First-principles data

* BaCuBiTe3 (P-1), neutral Cu-on-Bi antisite, 36-atom cell: r2SCAN meta-GGA average outward relaxation of the first-neighbor shell around the defect -0.125 Å, max. displacement of host atoms 0.649 Å
* orthorhombic MgO7Zn6 (Imm2), Vac_Zn[0] center (site 2 of 3), 28-site supercell, all Δμ = 0 relative to the elemental phases: HSE06 hybrid DFT (remark: doubtful: it includes the strain energy of another functional's geometry) defect formation enthalpy ΔHf 6.97 eV
* Cu3Au-type Pt3Zr: DFT (PBEsol) volume per atom 16.0 A^3/atom; vs measured: volume 15.88 Å³/atom (diffraction)
* hexagonal AlHfNiPd (11-20) (P-6m2), 10.4-Å-thick slab: DFT-LDA near-Fermi-level density of states (DOS, window half-width ≈ 0.2 eV) 0.660 states/eV per atom